Calculated properties

HISS run on BeHg3S4 [I-42m], -0.5% biaxial strain in the (001) plane finished: atomic volume = 21.9 A^3/atom
DFT-LDA run on trigonal Ga6P3AsSb2 [No. 156] finished: atomic volume = 22.7 A^3/atom
PBE0+SOC run on tetragonal Al2GeS [No. 122], (110) in-plane biaxial strain of -1.5% finished: atomic volume = 21.5 A^3/atom
r2SCAN+SOC run on tetragonal Mg2ZrAu4Ge [No. 123] finished: atomic volume = 18.2 A^3/atom
BEEF-vdW run on orthorhombic BaMgCdGe2 [No. 22] finished: atomic volume = 25.9 A^3/atom
GGA-PBEsol run on Ga2Al2P3As [Pmm2] finished: atomic volume = 20.9 A^3/atom
r2SCAN+SOC run on monoclinic BaN2 [No. 15] finished: atomic volume = 18.5 A^3/atom [observed: volume = 18.39 Å³/atom (295 K, diffraction)]
SevenNet-l3i5+D3(BJ) (machine-learned potential) run on tetragonal InBN2 [No. 115] finished: atomic volume = 10.1 A^3/atom
GGA-PBEsol run on Ta4GeSiN2 [P-6m2] finished: atomic volume = 13.5 A^3/atom
HSE run on hafnon (HfSiO4) finished: atomic volume = 10.7 A^3/atom [observed: volume = 10.73 Å³/atom (diffraction)]
HSE run on orthorhombic InAlPAs [No. 25], uniaxial [001] strain of +0.75% finished: atomic volume = 24.3 A^3/atom
r²SCAN run on trigonal Sc5FeSe6 [No. 162] (remark: not the ground state) finished: atomic volume = 20.2 A^3/atom
HSE run on cubic VCu3 [No. 225] finished: atomic volume = 12.1 A^3/atom
SG4 run on trigonal ZrNbCGe [No. 164] finished: atomic volume = 15.0 A^3/atom
rMS-RPBEl run on cubic ScNbCo4 [No. 216], (110) in-plane biaxial strain of +2% finished: atomic volume = 13.0 A^3/atom
GGA-PBEsol run on MgZn2Se3 [Pmn21] finished: atomic volume = 23.6 A^3/atom